Simulation summary

According to MACE-MPA-0 (machine-learned potential), tetragonal LaSi2TaO8 in I-4 has a Voigt–Reuss–Hill shear modulus of 41.33 GPa, a Hill Young's modulus EH of 115.1 GPa, a C11 of 309.0 GPa, a C12 of 195.2 GPa, a C13 of 120.9 GPa and a C33 of 199.5 GPa.

According to SevenNet-l3i5 (machine-learned potential), monoclinic barium disulfide in C2/c has a Voigt–Reuss–Hill shear modulus of 12.09 GPa, a Hill Young's modulus EH of 31.53 GPa, a VRH Poisson's ratio of 0.303, a speed of sound (longitudinal, polycrystalline) of 3.420 km/s, a vt (polycrystal) of 1.817 km/s and a θD from elastic constants of 193.6 K.

According to MACE-MPA-0 (machine-learned potential), tetragonal Al5P4Sb in I-4 has a Voigt–Reuss–Hill shear modulus of 42.07 GPa, a Hill Young's modulus EH of 108.8 GPa, a C11 of 134.4 GPa, a C12 of 59.36 GPa, a C13 of 69.56 GPa and a C33 of 123.9 GPa.

At the Stillinger-Weber (force field) level, monoclinic Zn4Cd2S3Te3 in Cm shows a Voigt–Reuss–Hill shear modulus of 30.27 GPa, a Hill Young's modulus EH of 79.47 GPa, a VRH Poisson's ratio of 0.313, a speed of sound (longitudinal, polycrystalline) of 4.607 km/s, a vt (polycrystal) of 2.405 km/s and a θD from elastic constants of 272.1 K.

At the MEAM (force field) level, Mn in Fm-3m shows a Voigt–Reuss–Hill shear modulus of 39.65 GPa, a Hill Young's modulus EH of 108.4 GPa, a C11 of 162.6 GPa, a C12 of 123.1 GPa and a C44 of 63.03 GPa. As measured, Mn (I-43m) has a Young's modulus of 197.7 GPa (polycrystal, 298 K). As measured, Mn (α, complex cubic, I-43m) has a shear modulus of 77.6 GPa.

At the MACE-MPA-0 (machine-learned potential) level, PbSrNb2O6 in P4/mmm shows a Voigt–Reuss–Hill shear modulus of 57.11 GPa, a Hill Young's modulus EH of 154.3 GPa, a C11 of 306.1 GPa, a C12 of 108.9 GPa, a C13 of 110.4 GPa and a C33 of 280.6 GPa.

According to PET-OMat-S (machine-learned potential), orthorhombic Sn3SSe2 in Immm has a Voigt–Reuss–Hill shear modulus of 22.66 GPa, a Hill Young's modulus EH of 59.06 GPa, a VRH Poisson's ratio of 0.303, a speed of sound (longitudinal, polycrystalline) of 3.774 km/s, a vt (polycrystal) of 2.006 km/s and a θD from elastic constants of 222.9 K.

According to PET-OMat-S (machine-learned potential), trigonal calcium magnesium nitride in P-3m1 has a Voigt–Reuss–Hill shear modulus of 72.35 GPa, a Hill Young's modulus EH of 174.9 GPa, a C11 of 208.3 GPa, a C12 of 61.66 GPa, a C13 of 50.04 GPa and a C33 of 166.9 GPa.

According to PET-OMat-S (machine-learned potential), face-centered cubic titanium has a Voigt–Reuss–Hill shear modulus of 33.81 GPa, a Hill Young's modulus EH of 89.53 GPa, a C11 of 115.5 GPa, a C12 of 69.53 GPa, a C44 of 43.81 GPa and a VRH Poisson's ratio of 0.324. In experiments on Ti (P63/mmc), the Poisson's ratio is 0.321 (isotropic). In experiments on Ti (α, P63/mmc), the shear modulus is 42 GPa (300 K) and the Young's modulus is 105 GPa (commercially pure).

According to SevenNet-l3i5 (machine-learned potential), Pb5CdS4Se2 in C2/m has a Voigt–Reuss–Hill shear modulus of 20.69 GPa, a Hill Young's modulus EH of 53.89 GPa, a VRH Poisson's ratio of 0.302, a speed of sound (longitudinal, polycrystalline) of 3.154 km/s, a vt (polycrystal) of 1.679 km/s and a θD from elastic constants of 186.1 K.

According to PET-OMAD-S (machine-learned potential), monoclinic ZrSi2CGe2 in Cm has a Voigt–Reuss–Hill shear modulus of 26.26 GPa, a Hill Young's modulus EH of 72.44 GPa, a VRH Poisson's ratio of 0.379, a speed of sound (longitudinal, polycrystalline) of 5.330 km/s, a vt (polycrystal) of 2.349 km/s and a θD from elastic constants of 302.8 K.

According to MACE-MPA-0 (machine-learned potential), tetragonal ZnAgMn6N2 in P4/mmm has a Voigt–Reuss–Hill shear modulus of 73.19 GPa, a Hill Young's modulus EH of 183.6 GPa, a C11 of 209.0 GPa, a C12 of 76.83 GPa, a C13 of 82.84 GPa and a C33 of 217.7 GPa.

At the GFN1-xTB (tight binding) level, tetragonal Ga4PAs2Sb in I-42m shows a Voigt–Reuss–Hill shear modulus of 29.31 GPa, a Hill Young's modulus EH of 75.55 GPa, a C11 of 86.87 GPa, a C12 of 45.57 GPa, a C13 of 46.40 GPa and a C33 of 86.28 GPa.

At the EAM (force field) level, trigonal PdNi2 in P-3m1 shows a Voigt–Reuss–Hill shear modulus of 53.40 GPa, a Hill Young's modulus EH of 142.6 GPa, a C11 of 233.2 GPa, a C12 of 108.4 GPa, a C13 of 92.15 GPa and a C33 of 248.6 GPa.

According to SevenNet-l3i5 (machine-learned potential), hexagonal AgAu2Sb in P-6m2 has a Voigt–Reuss–Hill shear modulus of 7.10 GPa, a Hill Young's modulus EH of 20.74 GPa, a C11 of 92.60 GPa, a C12 of 85.63 GPa, a C13 of 79.93 GPa and a C33 of 130.9 GPa.

According to PET-OMat-S (machine-learned potential), rhombohedral Zr3Si3N8 in R-3m has a Voigt–Reuss–Hill shear modulus of 111.1 GPa, a Hill Young's modulus EH of 285.3 GPa, a C11 of 374.4 GPa, a C12 of 151.3 GPa, a C13 of 123.7 GPa and a C33 of 438.8 GPa.

According to PET-OMAD-S (machine-learned potential), rhombohedral NbHf6C4N3 in R3m has a Voigt–Reuss–Hill shear modulus of 161.0 GPa, a Hill Young's modulus EH of 396.8 GPa, a C11 of 449.5 GPa, a C12 of 130.5 GPa, a C13 of 160.8 GPa and a C33 of 417.9 GPa.

According to DFT-r2SCAN, trigonal Al2GaP2Sb in P3m1 has a Voigt–Reuss–Hill shear modulus of 44.21 GPa, a Hill Young's modulus EH of 110.5 GPa, a C11 of 137.2 GPa, a C12 of 41.12 GPa and a C13 of 36.25 GPa.

At the GFN1-xTB (tight binding) level, B1 indium(III) nitride shows a Voigt–Reuss–Hill shear modulus of 72.24 GPa, a Hill Young's modulus EH of 181.6 GPa, a C11 of 287.9 GPa, a C12 of 42.55 GPa, a C44 of 49.92 GPa and a VRH Poisson's ratio of 0.257.

At the DFT-PBE level, rhombohedral Al3ScO6 in R3 shows a Voigt–Reuss–Hill shear modulus of 113.8 GPa, a Hill Young's modulus EH of 288.4 GPa, a C11 of 392.1 GPa, a C12 of 160.6 GPa and a C13 of 104.7 GPa.

According to PET-OMat-S (machine-learned potential), trigonal Mg3HgS3Se in P3m1 has a Voigt–Reuss–Hill shear modulus of 17.54 GPa, a Hill Young's modulus EH of 47.18 GPa, a C11 of 76.03 GPa, a C12 of 42.63 GPa, a C13 of 35.51 GPa and a C33 of 77.94 GPa.

According to SevenNet-l3i5 (machine-learned potential), Fe5NiO8 in F-43m has a Voigt–Reuss–Hill shear modulus of 31.27 GPa, a Hill Young's modulus EH of 84.40 GPa, a C11 of 114.4 GPa, a C12 of 83.24 GPa, a C44 of 49.65 GPa and a VRH Poisson's ratio of 0.350.

According to PET-OMat-S (machine-learned potential), hexagonal AlTa6SiC4 in P-6m2 has a Voigt–Reuss–Hill shear modulus of 137.7 GPa, a Hill Young's modulus EH of 344.7 GPa, a C11 of 385.3 GPa, a C12 of 135.4 GPa, a C13 of 166.7 GPa and a C33 of 380.3 GPa.

According to SevenNet-l3i5 (machine-learned potential), tetragonal CdBa3P2O in P4/mmm has a Voigt–Reuss–Hill shear modulus of 13.12 GPa, a Hill Young's modulus EH of 34.45 GPa, a C11 of 45.65 GPa, a C12 of 18.12 GPa, a C13 of 16.24 GPa and a C33 of 95.67 GPa.

At the SevenNet-l3i5 (machine-learned potential) level, cubic AlAuCaLi in F-43m shows a Voigt–Reuss–Hill shear modulus of 13.10 GPa, a Hill Young's modulus EH of 36.19 GPa, a C11 of 64.90 GPa, a C12 of 43.83 GPa, a C44 of 15.15 GPa and a VRH Poisson's ratio of 0.381.

At the MACE-MPA-0 (machine-learned potential) level, trigonal HgPt2Te3 in P-3m1 shows a Voigt–Reuss–Hill shear modulus of 10.00 GPa, a Hill Young's modulus EH of 28.17 GPa, a C11 of 95.70 GPa, a C12 of 48.96 GPa, a C13 of 36.49 GPa and a C33 of 53.19 GPa.

According to PET-MAD-S 1.6 (machine-learned potential), rhombohedral Sn2GeSi2 in R3m has a Voigt–Reuss–Hill shear modulus of 29.87 GPa, a Hill Young's modulus EH of 76.69 GPa, a C11 of 102.5 GPa, a C12 of 39.76 GPa, a C13 of 33.49 GPa and a C33 of 113.0 GPa.

According to CHGNet 0.3.0 (machine-learned potential), CsCl-type nickel monoaluminide has a Voigt–Reuss–Hill shear modulus of 22.51 GPa, a Hill Young's modulus EH of 64.50 GPa, a C11 of 167.8 GPa, a C12 of 154.9 GPa, a C44 of 48.48 GPa and a VRH Poisson's ratio of 0.432. Measurements on NiAl (Pm-3m) find a shear modulus of 76 GPa, a Young's modulus of 188 GPa (B2, polycrystal, 298 K, stoichiometric), a C11 of 211.5 GPa (single crystal), a C12 of 143 GPa (B2, single crystal, 298 K), a C44 of 112.1 GPa (single crystal) and a Poisson's ratio of 0.313 (298 K).

According to GFN1-xTB (tight binding), Sn2GeSi5 in Cmm2 has a Voigt–Reuss–Hill shear modulus of 31.75 GPa, a Hill Young's modulus EH of 82.85 GPa, a VRH Poisson's ratio of 0.305, a HV (empirical estimate) of 4.794 GPa, a speed of sound (longitudinal, polycrystalline) of 5.343 km/s and a vt (polycrystal) of 2.832 km/s.

According to PET-OMat-S (machine-learned potential), tetragonal AlPbAsSe in P4/mmm has a Voigt–Reuss–Hill shear modulus of 28.10 GPa, a Hill Young's modulus EH of 72.22 GPa, a C11 of 90.30 GPa, a C12 of 50.01 GPa, a C13 of 25.25 GPa and a C33 of 122.0 GPa.

According to PET-MAD-S 1.6 (machine-learned potential), trigonal MoSi2C3 in P3m1 has a Voigt–Reuss–Hill shear modulus of 120.3 GPa, a Hill Young's modulus EH of 303.4 GPa, a C11 of 394.6 GPa, a C12 of 124.1 GPa, a C13 of 104.5 GPa and a C33 of 445.4 GPa.

At the MACE-MPA-0 (machine-learned potential) level, B2AlN3 in I-4m2 shows a Voigt–Reuss–Hill shear modulus of 176.4 GPa, a Hill Young's modulus EH of 438.3 GPa, a C11 of 600.0 GPa, a C12 of 54.71 GPa, a C13 of 190.4 GPa and a C33 of 480.2 GPa.